Calculated properties

hcp zinc was studied in PBEsol, where its ρ_calc equals 7.665 g/cm^3, its lattice parameter a equals 2.621 Å and its c equals 4.763 Å. In experiments on it, the density is 7.14 g/cm³ (hcp, 293 K) and a = 2.659, c = 4.935 Å (η, hexagonal).
aluminum (-0.5% strain applied along the [110] axis) was studied in PBEsol, where its ρ_calc equals 2.778 g/cm^3, its mean distance to the closest neighbouring atom equals 2.825 Å, its shortest Al–neighbor distance in the first coordination shell equals 2.825 Å, its d_max from Al to its first coordination shell equals 2.843 Å and its mean transverse normal strain equals 0.097 %. In experiments on unstrained Al (Fm-3m), the density is 2.7 g/cm³ (cast).
Within PBEsol, BN [F-43m] (+1.5% uniaxial strain along [110]) is found to have a ρ_calc of 3.471 g/cm^3, a mean distance to the closest neighbouring atom of 1.561 Å, a shortest B–neighbor distance in the first coordination shell of 1.561 Å, a d_max from B to its first coordination shell of 1.575 Å and a mean transverse normal strain of -0.166 %. Experimentally, unstrained BN (cubic (zincblende), F-43m) has a density of 3.5 g/cm³ (X-ray lattice constant).
Within PBEsol, B2 PdCu [#221] (-1% strain applied along the [110] axis) is found to have a ρ_calc of 10.88 g/cm^3, a mean distance to the closest neighbouring atom of 2.559 Å, a shortest Cu–neighbor distance in the first coordination shell of 2.559 Å, a d_max from Cu to its first coordination shell of 2.569 Å and a mean transverse normal strain of 0.402 %.
Within PBEsol, ordered Sr0.25Ca0.75S [#221] is found to have a ρ_calc of 2.970 g/cm^3, a mean distance to the closest neighbouring atom of 2.864 Å, a lattice parameter a of 5.727 Å, a Sr–neighbour distance averaged over the 6 closest atoms of 2.864 Å and a Ca–neighbour distance averaged over the 6 closest atoms of 2.864 Å.
Within PBEsol, ordered Ga0.5Al0.5Sb [#115] is found to have a ρ_calc of 4.890 g/cm^3, a mean distance to the closest neighbouring atom of 2.655 Å, a lattice parameter a of 4.341 Å, a c of 6.131 Å and an average distance from the Sb site to its 4 nearest neighbors of 2.657 Å.
MoAlN2 [#156] was studied in r2SCAN, where its ρ_calc equals 5.634 g/cm^3, its mean distance to the closest neighbouring atom equals 1.905 Å, its lattice parameter a equals 2.993 Å, its c equals 5.733 Å and its average distance from the Mo site to its 4 nearest neighbors equals 2.075 Å.
Within r2SCAN, MoSiC2 [#160] is found to have a ρ_calc of 5.296 g/cm^3, a mean distance to the closest neighbouring atom of 1.929 Å, a lattice parameter a of 3.105 Å, a c of 16.68 Å and an average distance from the Mo site to its 4 nearest neighbors of 2.047 Å.
cesium hexafluoroantimonate [#148] was studied in PBEsol, where its ρ_calc equals 4.186 g/cm^3, its mean distance to the closest neighbouring atom equals 2.059 Å, its lattice parameter a equals 7.919 Å, its c equals 8.078 Å and its average distance from the Sb site to its 6 nearest neighbors equals 1.910 Å. Experimentally, it has a = 7.904, c = 8.261 Å (single crystal, single-crystal X-ray diffraction).
CuAu-ordered Ga0.5Al0.5As [#115] was studied in PBEsol, where its ρ_calc equals 4.495 g/cm^3, its mean distance to the closest neighbouring atom equals 2.454 Å, its lattice parameter a equals 4.010 Å, its c equals 5.663 Å and its average distance from the As site to its 4 nearest neighbors equals 2.455 Å.
TaW3 [#221] was studied in r2SCAN, where its ρ_calc equals 18.07 g/cm^3, its mean distance to the closest neighbouring atom equals 2.877 Å, its lattice parameter a equals 4.068 Å and its average distance from the W site to its 12 nearest neighbors equals 2.877 Å.
Within PBEsol, ordered Mg2Sn0.5Ge0.5 [#123] is found to have a ρ_calc of 3.408 g/cm^3, a mean distance to the closest neighbouring atom of 2.811 Å, a Ge–neighbour distance averaged over the 8 closest atoms of 2.798 Å and a Sn–neighbour distance averaged over the 8 closest atoms of 2.877 Å.
alpha-silver gallium oxide [#166] was studied in PBEsol, where its ρ_calc equals 7.293 g/cm^3, its mean distance to the closest neighbouring atom equals 2.018 Å, its lattice parameter a equals 2.988 Å, its c equals 18.52 Å and its average distance from the Ag site to its 2 nearest neighbors equals 2.078 Å. As measured, it has a = 2.991, c = 18.555 Å (3-layer polytype, powder XRD).
Within PBEsol, YAg2Sn [Fm-3m] is found to have a ρ_calc of 8.530 g/cm^3, a mean distance to the closest neighbouring atom of 2.991 Å, a lattice parameter a of 6.908 Å and an average distance from the Ag site to its 8 nearest neighbors of 2.991 Å.
Within PBEsol, TiCuAl2 [#123] is found to have a ρ_calc of 4.806 g/cm^3, a mean distance to the closest neighbouring atom of 2.704 Å, a lattice parameter a of 3.912 Å, a c of 3.733 Å and an average distance from the Cu site to its 12 nearest neighbors of 2.725 Å.
ZrTa3C4 [#221] was studied in PBEsol, where its ρ_calc equals 12.49 g/cm^3, its mean distance to the closest neighbouring atom equals 2.246 Å, its lattice parameter a equals 4.493 Å, its Zr–neighbour distance averaged over the 6 closest atoms equals 2.246 Å and its Ta–neighbour distance averaged over the 6 closest atoms equals 2.246 Å.
CaCS3 [#167] was studied in PBEsol, where its ρ_calc equals 2.218 g/cm^3, its mean distance to the closest neighbouring atom equals 1.928 Å, its lattice parameter a equals 6.146 Å, its c equals 20.36 Å and its avg. 1NN shell distance (S site) equals 1.707 Å.
Within r2SCAN, LaAuSn [#186] is found to have a ρ_calc of 9.537 g/cm^3, a mean distance to the closest neighbouring atom of 2.940 Å, a lattice parameter a of 4.760 Å, a c of 8.067 Å and an average distance from the Sn site to its 3 nearest neighbors of 2.809 Å. In experiments on it, a = 4.738, c = 7.863 Å (LiGaGe-type hexagonal, single crystal, 296 K, single-crystal XRD).
Within PBEsol, antiperovskite Ni3CdN (biaxial ε∥ = +1%, (001) plane) is found to have a ρ_calc of 9.073 g/cm^3, a mean distance to the closest neighbouring atom of 2.057 Å, a shortest N–neighbor distance in the first coordination shell of 1.882 Å, a d_max from N to its first coordination shell of 1.917 Å and an ε⊥ (normal to the (001) plane) of -0.857 %.
Within PBEsol, orthorhombic platinum monogermanide is found to have a ρ_calc of 13.74 g/cm^3, a mean distance to the closest neighbouring atom of 2.487 Å, a lattice parameter a of 5.745 Å, a cell length b of 3.701 Å, a c of 6.086 Å and an average distance from the Ge site to its 8 nearest neighbors of 2.690 Å. In the lab, PtGe (Pnma) shows a = 5.75, b = 3.72, c = 6.11 Å (powder, X-ray diffraction, on the paper's own axes).
HfNb2N3 [I4/mmm] was studied in PBEsol, where its ρ_calc equals 10.35 g/cm^3, its mean distance to the closest neighbouring atom equals 2.173 Å, its lattice parameter a equals 3.123 Å, its c equals 13.37 Å and its average distance from the Nb site to its 6 nearest neighbors equals 2.229 Å.
vacancy-ordered double perovskite cesium hexachlorotitanate (biaxial ε∥ = +0.8%, (001) plane) was studied in r2SCAN, where its ρ_calc equals 3.161 g/cm^3, its mean distance to the closest neighbouring atom equals 2.645 Å, its shortest Cl–neighbor distance in the first coordination shell equals 2.353 Å, its d_max from Cl to its first coordination shell equals 2.358 Å and its ε⊥ (normal to the (001) plane) equals -0.787 %. Experimentally, unstrained Cs2TiCl6 (Fm-3m) has a density of 3.28 g/cm³ (298 K).
Within PBEsol, Ti4FeRe3 [#229] is found to have a ρ_calc of 11.79 g/cm^3, a mean distance to the closest neighbouring atom of 2.642 Å, a lattice parameter a of 6.101 Å, a Re–neighbour distance averaged over the 8 closest atoms of 2.642 Å and a Fe–neighbour distance averaged over the 8 closest atoms of 2.642 Å.
RbLuSe2 [#166] was studied in PBEsol, where its ρ_calc equals 6.085 g/cm^3, its mean distance to the closest neighbouring atom equals 2.954 Å, its lattice parameter a equals 4.097 Å, its c equals 23.56 Å and its average distance from the Se site to its 3 nearest neighbors equals 2.815 Å. Experimentally, it has a = 4.129, c = 23.614 Å (153 K, diffraction).